{"formula": "ScIn4", "sg": "No. 11", "xc": "r2SCAN", "density of states within about 0.2 eV of the Fermi energy [states/eV per atom]": 0.423}
{"formula": "rock-salt cadmium telluride", "case": "+1.5% biaxial strain parallel to (110), zero out-of-plane strain", "xc": "PBEsol", "density of states within about 0.2 eV of the Fermi energy [states/eV per atom]": 0.487, "⟨vF⟩ [10⁵ m/s]": 5.672, "elastic strain energy [meV atom⁻¹]": 3.999, "average in-plane stress (tensile positive) [GPa]": 1.738}
{"formula": "Al3Te2", "sg": "No. 166", "xc": "PBEsol", "density of states within about 0.2 eV of the Fermi energy [states/eV per atom]": 0.309, "GH [GPa]": 26.36, "aggregate Young's modulus Y (VRH) [GPa]": 68.22, "C11 [GPa]": 84.06, "C12 [GPa]": 26.78, "C13 [GPa]": 47.19}
{"formula": "FeCo3Ni3", "sg": "No. 8", "xc": "HISS", "density of states within about 0.2 eV of the Fermi energy [states/eV per atom]": 0.259, "near-EF spin polarization [%]": -22.85, "highest spin moment of any atom [μ_B]": 3.292}
{"formula": "Fe2Ni", "sg": "Immm", "xc": "BEEF-vdW", "density of states within about 0.2 eV of the Fermi energy [states/eV per atom]": 0.772, "⟨vF⟩ [10⁵ m/s]": 3.258, "near-EF spin polarization [%]": -61.74, "highest spin moment of any atom [μ_B]": 2.565}
{"formula": "C15 TaV2", "sg": "No. 227", "xc": "r²SCAN+SOC", "density of states within about 0.2 eV of the Fermi energy [states/eV per atom]": 1.372}
{"formula": "WRu", "sg": "Pm-3m", "xc": "HISS", "density of states within about 0.2 eV of the Fermi energy [states/eV per atom]": 0.695, "near-EF spin polarization [%]": 49.07, "highest spin moment of any atom [μ_B]": 1.062}
{"formula": "Zn5Mn2Sb", "sg": "No. 107", "xc": "PBEsol", "remark": "not the ground state", "density of states within about 0.2 eV of the Fermi energy [states/eV per atom]": 0.692, "near-EF spin polarization [%]": -9.15, "highest spin moment of any atom [μ_B]": 3.156}
{"formula": "Ti2TaIr", "sg": "No. 123", "xc": "r2SCAN", "density of states within about 0.2 eV of the Fermi energy [states/eV per atom]": 0.797, "⟨vF⟩ [10⁵ m/s]": 3.845, "total energy with respect to the Ama2 structure [meV atom⁻¹]": 58.50}
{"formula": "LiZnIn", "sg": "C2/m", "xc": "PBEsol", "density of states within about 0.2 eV of the Fermi energy [states/eV per atom]": 0.226}
{"formula": "WRu2Zn", "sg": "No. 225", "xc": "AM05", "density of states within about 0.2 eV of the Fermi energy [states/eV per atom]": 0.161, "⟨vF⟩ [10⁵ m/s]": 5.069, "GH [GPa]": 122.6, "aggregate Young's modulus Y (VRH) [GPa]": 322.6, "C11 [GPa]": 427.0, "C12 [GPa]": 224.1}
{"formula": "Mo3Rh", "sg": "No. 223", "xc": "MS-B86bl", "density of states within about 0.2 eV of the Fermi energy [states/eV per atom]": 1.282}
{"formula": "Sr2CoGe", "sg": "No. 160", "case": "uniaxial strain ∥ [0001]: +1%", "xc": "PBEsol", "density of states within about 0.2 eV of the Fermi energy [states/eV per atom]": 1.025}
{"formula": "BaAg2ZnPb", "sg": "No. 44", "xc": "HISS", "density of states within about 0.2 eV of the Fermi energy [states/eV per atom]": 0.308}
{"formula": "V4Fe5Ge", "sg": "P4/mmm", "xc": "TPSS", "remark": "doubtful", "density of states within about 0.2 eV of the Fermi energy [states/eV per atom]": 0.978, "near-EF spin polarization [%]": 66.36, "highest spin moment of any atom [μ_B]": 1.600}
{"formula": "U2Pd2Sn", "sg": "No. 127", "xc": "LDA", "density of states within about 0.2 eV of the Fermi energy [states/eV per atom]": 3.225, "near-EF spin polarization [%]": 74.14, "highest spin moment of any atom [μ_B]": 1.860, "experiment": "ordered moment 1.89 μB (for U)"}